formula, space group, system, functional, remark, result, lab value
antifluorite potassium selenide, -, -, DFT-PBEsol, -, bulk modulus 18 GPa, -
stishovite (silica), P4_2/mnm, -, GW (G₀W₀@PBE), -, calculated band gap 8.32 eV, "optical gap = 8.75 eV (single crystal, 290 K, optical absorption threshold)"
zinc-blende aluminum arsenide, -, uniaxially strained by -1% along [111], PET-OMat-S (machine-learned potential), -, volume 23.4 Å³/atom, unstrained AlAs (F-43m): volume = 22.67 Å³/atom (diffraction)
NaMgAs, P4/nmm, -2% biaxial strain in the (001) plane, PET-OMat-S (machine-learned potential), -, "energy relative to the unstrained cell 4.175 meV/atom; mean in-plane stress, positive in tension -1.490 GPa", -
Al2GaAs3, I-4m2, -, hybrid DFT (HSE06), -, calculated smallest direct gap 2.079 eV, -
sinoite (disilicon dinitride oxide), -, at a pressure of 4 GPa, DFT-PBEsol, doubtful, hole mass (harmonic mean over directions) 3.154 m_e, -
ordered Mg0.5Hg0.5Se, P-4m2, -, PET-MAD-S 1.6 (machine-learned potential), -, elastic constant C44 22.78 GPa; Poisson's ratio (Hill average) 0.349; longitudinal speed of sound in a polycrystal 3.439 km/s; transverse speed of sound in a polycrystal 1.656 km/s; elastic Debye temperature 182.5 K, -
wurtzite GaN, P63mc, -2.25% biaxial strain in the (0001) plane, CHGNet 0.3.0+D3(BJ) (machine-learned potential), -, "energy relative to the unstrained cell 11.49 meV/atom; mean in-plane stress, positive in tension -7.604 GPa", -
ordered NaBr0.25Cl0.75, Pm-3m, -, rSCAN, -, mean electron mass 0.38 m_e, -
ordered Mg0.5Zn0.5S0.5Se0.5, P3m1, at a pressure of 1.5 GPa, PET-MAD-S 1.6+D3(BJ) (machine-learned potential), -, mean lattice thermal conductivity at 300 K 13.77 W/(m K); lattice thermal conductivity across the c axis at 300 K 14.50 W/(m K); lattice thermal conductivity along the c axis at 300 K 12.30 W/(m K); mean lattice thermal conductivity at 300 K with a single isotope of each element 14.85 W/(m K), -
cubic zinc sulphide, -, -, DFT-PBEsol, -, mean electron mass 0.17 m_e, "electron mass = 0.34 m_e (zincblende, average mass at zone centre)"
hexagonal close-packed titanium, -, "-3.6% (0001) biaxial strain, out-of-plane dimension fixed", DFT (r2SCAN), -, lowest optical phonon at the zone centre (negative if imaginary) 137.9 cm⁻¹; resistivity from phonons at 300 K (in the basal plane) 41.47 μΩ cm; resistivity from phonons at 300 K (along c) 36.46 μΩ cm; electrons' mean free path at 300 K 3.354 nm, "unstrained Ti (P63/mmc): resistivity = 45.35 μΩ cm (single crystal, in the basal plane, 273 K), resistivity = 48 μΩ cm (single crystal, along c, 273 K)"
RuO2, P42/mnm, -, MACE-MPA-0 (machine-learned potential), -, lowest optical phonon at the zone centre (negative if imaginary) 136.2 cm⁻¹, -
HfNbN, P3m1, -, DFT (r2SCAN), -, energy of formation -1.20 eV/atom, -
MgGeN2, P3m1, -, DFT-PBEsol, -, bulk modulus 139 GPa, -
AlGa2PN2, I-4m2, -, DFT-PBEsol, -, lowest optical phonon at the zone centre (negative if imaginary) 114.1 cm⁻¹, -
NiSe2, Pa-3, -, PET-OMAD-S (machine-learned potential), -, shear modulus (Hill average) 47.27 GPa; Young's modulus (Hill average) 123.1 GPa; elastic constant C11 176.1 GPa; elastic constant C12 67.90 GPa; elastic constant C44 43.20 GPa; Poisson's ratio (Hill average) 0.303, -
cubic BAs, F-43m, "+3% biaxial strain in the (001) plane, other dimensions held", LDA (VWN), -, mean electron mass 0.31 m_e, -
rock-salt HfN, Fm-3m, +1% uniaxial strain along [001], SevenNet-l3i5 (machine-learned potential), without LO-TO splitting, top optical phonon 442 cm-1, -
NbSiAs, P4/nmm, (001) in-plane biaxial strain of +1%, DFT (r2SCAN), -, "density of states within about 0.2 eV of the Fermi level 0.217 states/eV per atom; Drude plasma energy (mean over directions) 2.075 eV; Drude plasma energy (in the basal plane) 2.092 eV; Drude plasma energy (along c) 2.039 eV; resistivity times mean free path, ρλ (mean over directions) 53.03 10⁻¹⁶ Ω m²; resistivity times mean free path, ρλ (in the basal plane) 50.29 10⁻¹⁶ Ω m²", -
AlNaSi, P4/nmm, at a pressure of 6 GPa, DFT-PBEsol, without LO-TO splitting, top optical phonon 436 cm-1, -
AuGa, P4/nmm, -, DFT-PBEsol, doubtful, mean Fermi velocity 8.346 10⁵ m/s, -
ordered Sc0.5In0.5N, P-4m2, (001) in-plane biaxial strain of +0.5%, DFT-PBEsol, -, strain normal to the (001) plane -0.749 %, -
rock-salt scandium antimonide, Fm-3m, (110) in-plane biaxial strain of +1%, DFT (r2SCAN), without LO-TO splitting, top optical phonon 209 cm-1, -